DFT results

GGA-PBEsol gives HgMg₂SeTe₂ (Imm2) an atomic volume of 32 Å^3/atom.
GGA-PBE gives SrMg₂FeH₈ (P3̄m1) an atomic volume of 10 Å^3/atom.
GGA-PBE gives Zn₂HfGeO₆ (R3) an atomic volume of 11 Å^3/atom.
GGA-PBE gives GaSc₂SbSeTe₅ (Pm) an atomic volume of 31 Å^3/atom.
optB88-vdW predicts that CaAsP₂ (C2/m) has an atomic volume of 22 Å^3/atom.
r²SCAN+rVV10 gives PtS₂ (P3̄m1) (remark: doubtful: it relaxed to a cell whose proportions differ from the given one's by over 8%) an atomic volume of 19 Å^3/atom. As measured, it has a volume of 18.26 Å³/atom (diffraction).
PBE+D3(BJ) predicts that TiTe2 (C2/m) has an atomic volume of 25 Å^3/atom. Experimentally, TiTe2 (P-3m1) has a volume of 26.76 Å³/atom (diffraction).
MACE-MPA-0 (machine-learned potential) gives CuCrS₂ (R3m) an atomic volume of 17 Å^3/atom. When CuCrS2 (R3m) is measured, the volume is 16.20 Å³/atom (4 K, diffraction).
MACE-MPA-0 (machine-learned potential) gives Ga₅P₂As₃ (Cm) an atomic volume of 22 Å^3/atom.
WC gives CuBiO3 (R-3c) an atomic volume of 13 Å^3/atom.
PET-MAD-S 1.6 (machine-learned potential) predicts that Heusler LiAg₂Sn has an atomic volume of 18 Å^3/atom. In experiments on it, the volume is 17.90 Å³/atom (293 K, diffraction).
MACE-MPA-0 (machine-learned potential) gives Ge-IV an atomic volume of 22 Å^3/atom. As measured, Ge (Fd-3m) has a volume of 22.63 Å³/atom (diffraction).